Simulation summary

Crystal	Symmetry	System	Functional	Remark	Result	measured
AuLuGe	P6₃mc	-	DFT-PBEsol	-	unit-cell edge length a 4.381 Å; unit-cell edge length c 7.023 Å; density 12.65 g/cm³; mean nearest-neighbour distance 2.706 Å	a = 4.377, c = 7.117 Å (single crystal, 295 K, single-crystal X-ray diffraction)
Cu₂CoTi	P4mm	-	LDA (VWN)	-	mean carrier speed at the Fermi energy 2.867 10⁵ m/s	-
AlZn	Fd-3m	-	PET-OMat-S (machine-learned potential)	without LO-TO splitting	highest-frequency Γ mode without LO–TO splitting 202 cm^-1	-
rock-salt HfC	Fm-3m	-	DFT-PBEsol	-	volume 12.2 Å³/atom	-
O3-ScNaO₂	-	biaxial ε_∥ = +1%, (0001) plane	DFT-PBEsol	-	electron effective mass 1.16 m₀	-
AlB2-type TiB2	P6/mmm	at 4.5 GPa	DFT-PBEsol	doubtful	ρ(300 K) 6.1 μΩ·cm	TiB2 (P6/mmm) at ambient pressure: resistivity 6.7 μΩ cm (single crystal, 298 K, 16.5 and 90 deg orientation to growth axis)
D022 niobium trialuminide	-	at 15 gigapascals	DFT-PBEsol	doubtful	density of states N(E) averaged over approximately E_F ± 0.2 eV 0.114 states/eV per atom; c-axis resistivity–mean free path product 81.19 10⁻¹⁶ Ω m²	-
ordered AlP₀.₅Sb₀.₅	P3m1	biaxial ε_∥ = -3%, (0001) plane	DFT-PBEsol	-	strain energy E_s 20.95 meV per atom; mean in-plane stress σ_∥ (positive = tensile) -4.699 GPa	-
ordered Si₀.₅Ge₀.₂₅Sn₀.₂₅	P-4m2	biaxial ε_∥ = +1%, (001) plane	DFT (LDA)	-	strain energy E_s 1.788 meV per atom; mean in-plane stress σ_∥ (positive = tensile) 1.219 GPa	-
3C-silicon carbide	-	at 20 gigapascals	PET-MAD-S 1.6+D3(BJ) (machine-learned potential)	-	volume 9.4 Å³/atom	SiC (F-43m) at ambient pressure: volume 10.35 Å³/atom (diffraction)
ordered Na₁.₂₅Li₀.₇₅Te	P-43m	-	DFT (LDA)	-	theoretical VBM–CBM gap 2.39 eV	-
YKTe₂	R-3m	-	DFT (LDA)	-	electron effective mass 0.40 m₀	-
NbKO₂	P6₃/mmc	-	PBE0@PBE	-	theoretical VBM–CBM gap 2.61 eV	-
TaHfC₂	P4/mmm	-	DFT (LDA)	-	heat of formation -0.87 eV/atom	-
rock salt barium oxide	Fm-3m	-	DFT-PBEsol	-	theoretical E_g (direct) 1.832 eV	smallest direct gap 3.98 eV (NaCl type, single crystal, 2 K, direct gap at X point)
rock-salt TiN	Fm-3m	-	PET-OMAD-S (machine-learned potential)	without LO-TO splitting	highest-frequency Γ mode without LO–TO splitting 533 cm^-1	-